First-principles data

formula & symmetry & functional & result & experimental value \\
\hline
Be₄B & P4/nmm & PBE+D3 & lattice constant a 3.294 Å; lattice constant c 6.888 Å & a = 3.38, c = 7.06 Å (295 K) \\
hcp Tb & P6₃/mmc & r²SCAN0 & lattice constant a 3.639 Å; lattice constant c 5.906 Å & a = 3.61 Å (hexagonal) \\
ReB₄ & P6₃/mmc & DFT (LDA) & lattice constant a 2.896 Å; lattice constant c 10.720 Å & a = 2.93, c = 10.815 Å (hexagonal, puckered boron layers linked by B2 dumbbells, 300 K, synchrotron powder XRD) \\
CeNiC₂ & Amm2 & r²SCAN0 & lattice constant a 3.892 Å; lattice constant b 4.506 Å; lattice constant c 6.121 Å & a = 3.874, b = 4.546, c = 6.159 Å (orthorhombic Amm2, 293 K, single crystal XRD, on the paper's own axes) \\